compound, space group, case, theory, result, observed
RhIrSe3, R-3, (01-12) surface, r2SCAN+rVV10, specific surface energy 0.94 J/m2, -
CaGeBi, Cmcm, -, rev-vdW-DF2, formation energy per atom -0.47 eV atom⁻¹, -
vanadium dioxyfluoride (VO₂F), Pnma, -, r2SCAN+rVV10, formation energy per atom -2.66 eV atom⁻¹, -
Ni3GaAlGe, P-6m2, -, GGA-PBEsol, mass per unit volume 6.98 g/cm³; ΔE vs. competing phases 57 meV per atom; N(E_F) 0.52 per eV per atom, -
ZnSn3O4, Fm-3m, -, "r2SCAN with independent particles and HSE06's gap, at long wavelengths", static birefringence Δn (IPA) 0.000; n(0) (IPA) 2.53, -
Cu₄Zn₃As₂, I4/mmm, -, r2SCAN+D4, formation energy per atom 0.02 eV atom⁻¹, -
ScHf₂Ta₄Nb₈, I4/m, spin-orbit: if heavy, "Eliashberg theory (on r2SCAN's linear response, with PBEsol's spin-orbit correction)", "intrinsic coherence length ξ_0 9 nm; spread of the SC gap Δ(k) over the FS (r2SCAN, incl. any SOC correction) 23 %; λ⟨ω²⟩ (r2SCAN, with any SOC correction) 296 meV²", -
NaLiV₂Mo₂O₁₂, P1, -, r2SCAN+rVV10, formation energy per atom -2.30 eV atom⁻¹, -
FeIn3O6, Ia-3, (111) surface, r2SCAN+U, VBM depth below vacuum 6.25 eV, -
MoGaAl₄, P6₃22, -, r2SCAN meta-GGA, mass per unit volume 5.00 g/cm³; energy of cohesion 4.03 eV atom⁻¹; N(E_F) 0.148 per eV per atom, -
KMgHF₂, Pmma, -, r2SCAN+rVV10, magnetic moment per atom 0.00 μB per atom, -
ZrNb₂, P3̄m1, -, r2SCAN+rVV10, cell volume per atom 19.4 Å^3/atom, -
RbPtIr₂O₆, Cmmm, -, r2SCAN meta-GGA, maximum local magnetic moment 0.18 μ_B; saturation magnetization 0.00 T; spin polarization ratio at the Fermi energy (absolute value) 0.00 %; energy gain of the FM state over the most stable alternative spin configuration -9 meV per magnetic atom, -
wurtz-stannite Cu₂MgSiSe₄, -, -, r2SCAN meta-GGA, ε_elec from r2SCAN 7.04, -
ZnBe3Te4, P-43m, (100) surface, r2SCAN+rVV10, specific surface energy 0.76 J/m2, -
Ba₄YBi₂TaO₁₂, P2/m, -, G0W0@r2SCAN, "calculated smallest direct gap from G₀W₀, neglecting the electron–hole interaction 2.36 eV", -
Pt4SeS3, P-4m2, (102) surface, r2SCAN meta-GGA, specific surface energy 0.88 J/m2, -
CsCu₂Se₂, I4/mmm, -, r2SCAN meta-GGA, optical transmission window width above the lowest-energy plasmon 0.55 eV; hyperbolic bandwidth 0.50 eV; CIELAB chroma C*_ab 18; L* colour parameter 53; a* value -8; b* value 16, -
Th₂NbN₃, Immm, -, r2SCAN meta-GGA, mass per unit volume 10.63 g/cm³; energy of cohesion 7.00 eV atom⁻¹; N(E_F) 0.377 per eV per atom, -
Zr₂Nb₂Zn, I4/mmm, spin-orbit: if heavy, r2SCAN with the coupling to phonons, "Sommerfeld coefficient γ (r2SCAN, SOC-corrected where applicable) 28.32 mJ/(mol K²)", -
Ni3B, R-3c, -, r2SCAN meta-GGA, magnetic moment per atom 0.00 μB per atom, -
Sr₃ZnSi₂O₈, C2/c, -, r2SCAN meta-GGA, shear modulus 51 GPa; Young's modulus of elasticity 134 GPa, -
Ac₂Po₃S₂, Cmcm, (010)-oriented surface, r2SCAN meta-GGA, work function Φ 4.52 eV, -
MgNiPt₂O₆, R3, -, r2SCAN+U, formation energy per atom -1.29 eV atom⁻¹, -
LaAlTeO₆, P312, (101̄0)-oriented surface, r2SCAN meta-GGA, specific surface energy 1.30 J/m2, -
BeSiS3, P42/mnm, -, r2SCAN meta-GGA, calculated energy band gap 2.93 eV, -
ordered Mg₃As₁.₅P₀.₅, P3̄m1, -, r2SCAN+rVV10, shear modulus 29 GPa; Young's modulus of elasticity 74 GPa, -
trigonal iridium ditelluride, -, -, "r2SCAN+D4, from the Fermi surface", mean free-carrier plasma frequency ω_pl 4.99 eV, "plasma energy = 4.84 eV (roughly, in the basal plane, at 300 K, by optical reflectance, on a single crystal)"
ScAsSe₂S, Pnma, -, HSE06 hybrid DFT, HSE06 minimum same-k energy spacing from the lowest conduction band to the next near the conduction band minimum (up to 5 eV) 0.00 eV; HSE06-calculated limited DOS effective mass of electrons 1.31 m0, -
LiGa₆Si, Imm2, -, HSE06 hybrid DFT, calculated smallest direct gap 1.26 eV, -
Gd2CuTiO6, P21/c, -, r2SCAN+U, magnetic moment per atom 0.00 μB per atom, -
Mg3BiSb5, I212121, temperature: 300, "Boltzmann equation in PET-MAD, on a structure that the potential relaxed and DFT didn't", "wave-like tunneling fraction of κ_L at 300 K from the Boltzmann transport equation with a machine learning potential 3.33 %; MLIP-BTE ratio of four-phonon to total scattering for heat-conducting modes at T = 300 K 9.8 %; mean free path above which phonons carry half of the heat at 300 K (Boltzmann transport, machine-learned potential) 62.4 nm; phonon thermal conductivity along a at 300 K from the BTE with MLIP force constants 2.07 W m-1 K-1; MLIP-based phonon thermal conductivity in the b direction at 300 K from Boltzmann transport theory 2.15 W m-1 K-1; MLIP-based BTE lattice thermal conductivity along c at 300 K 2.27 W m-1 K-1", -